First-principles data

GeTa2O7 (space group Pnma) was studied in r²SCAN+rVV10, where its volume equals 12.2 Å³/atom.
Rb4Ge3SiTe6 (space group P21) (no spin) was studied in r²SCAN+rVV10, where its volume equals 36.6 Å³/atom.
orthorhombic Mg2CrO3(OH)2 (space group Pbcm, No. 57) was studied in r²SCAN+rVV10, where its density equals 3.33 g/cm³ and its cohesive energy equals 4.72 eV/atom.
Within derived from the RPA on the spins' coupling (on r²SCAN+U's orbitals), orthorhombic Sr2Cu3O5 (space group Cmmm, No. 65) is found to have a lead of the best antiparallel order over parallel spins by the RPA of 193 meV per magnetic atom.
Within derived from DFT (r²SCAN), orthorhombic RbTlI2Br2 (space group Pnma, No. 62) is found to have a band gap of the r2SCAN run from which G0W0 starts of 1.95 eV.
Within r2SCAN, the (121) face of perovskite CaMnO3 (space group Pnma, No. 62) is found to have a surface energy of 1.33 J/m2.
hexagonal La2BeAlGeSi (space group P63mc, No. 186) was studied in r2SCAN, where its magnetic moment equals 0.00 μB/atom.
tetragonal Sc5PdH4 (space group P4/mmm, No. 123) was studied in r2SCAN (remark: the crystal is unstable), where its energy to give off H2 equals 1.98 eV per molecule.
Within HSE06 fit to orders, Monte Carlo, LaNdMn2As2Te2 (space group Pmm2) (transition: Curie) is found to have a Curie temperature by the fit to orders in HSE06 of 269 K.
The (010) face of orthorhombic Ba2Fe3IrAs4 (space group C222, No. 21) (spin-restricted) was studied in PBEsol, where its surface energy equals 0.72 J/m2.
LiV7As8 (space group C2/m) was studied in r2SCAN, where its volume equals 16.4 Å³/atom.
Within r²SCAN+U, orthorhombic Cu4Mn3FeIn8O20 (space group Pmm2, No. 25) is found to have a magnetic moment of 0.00 μB/atom.
triclinic InRhTiO5 (space group P-1, No. 2) was studied in r2SCAN, where its theoretical least direct gap equals 1.73 eV.
Within a learned potential, on a structure that the potential relaxed and DFT didn't, orthorhombic BaZnSbTe4 (space group Cccm, No. 66) is found to have a volume by a learned potential, on a structure that it relaxed and DFT didn't of 36.22 Å³ per atom, a formation energy by a learned potential, on a structure that it relaxed and DFT didn't of -0.738 eV per atom and an energy above rivals by a learned potential, on a structure that it relaxed and DFT didn't of 86 meV per atom.
Within r2SCAN, rhombohedral HfMoC2 (space group R3m, No. 160) is found to have a formation energy of -0.53 eV/atom.
Within r2SCAN, the (0001) face of trigonal LiV4TlC42S8 (space group P3, No. 143) is found to have a surface energy of 0.05 J/m2.
The (111) face of tetragonal ScHg2Sn (space group P4/mmm, No. 123) was studied in r²SCAN+rVV10, where its surface energy equals 0.88 J/m2.
Experiment gives SiO2 (P3221) a volume of 12.56 Å³/atom (diffraction). rhombohedral SiO2 (space group R-3m, No. 166) was studied in r²SCAN+U+rVV10, where its volume equals 14.4 Å³/atom.
Within r²SCAN+rVV10, NiAs-type MgTe (space group P63/mmc, No. 194) is found to have a magnetic moment of 0.00 μB/atom.
Within r²SCAN+U+rVV10, rhombohedral Ni6O5(OH)2 (space group R-3m, No. 166) is found to have a shear modulus of 80 GPa and a Young's modulus of 201 GPa.
TiFe2ZnC2 (space group P63/mmc) was studied in r2SCAN, where its shear modulus equals 100 GPa and its Young's modulus equals 255 GPa.
orthorhombic AlSi2C2N (space group Cmc21, No. 36) was studied in diffusion Monte Carlo on cohesion (with LDA's fixed nodes), where its cohesive energy by diffusion Monte Carlo equals 6.22 eV per atom.
Within r²SCAN+rVV10, CdAlSbSe (space group Pmn21) is found to have a bulk modulus of 53 GPa.
triclinic MgBeAl4Si2N8 (space group P1, No. 1) was studied in GW (G0W0 from r²SCAN), where its theoretical band gap equals 6.66 eV.
Ba4CoS5 (space group P21/c) was studied in r2SCAN, where its volume equals 29.7 Å³/atom.
Within r2SCAN, NaCaBi (space group P4/nmm) is found to have a shear modulus of 22 GPa and a Young's modulus of 54 GPa.
Pd2Al3O7 (space group P3) was studied in r2SCAN (remark: the magnetic order is undecided), where its magnetic moment equals 0.01 μB/atom.
Within r2SCAN, monoclinic Cu3InO6 (space group Cm, No. 8) is found to have a density of 5.68 g/cm³, an energy above competing phases of 85 meV/atom, a cohesive energy of 3.96 eV/atom and a states at Fermi level of 0.28 per eV per atom.
tetragonal Ba4Mn2TaSbO11F (space group I41md, No. 109) was studied in HSE06, where its theoretical band gap equals 1.71 eV.
Within r²SCAN+rVV10, Au2IrWSe6 (space group P1) is found to have a magnetic moment of 0.00 μB/atom.
The (010) face of β-LiAsSe2 was studied in r2SCAN, where its surface energy equals 0.19 J/m2.
Within r2SCAN, monoclinic AlRuO3 (space group C2/m, No. 12) (remark: the magnetic order is undecided) is found to have a magnetic moment of 0.00 μB/atom.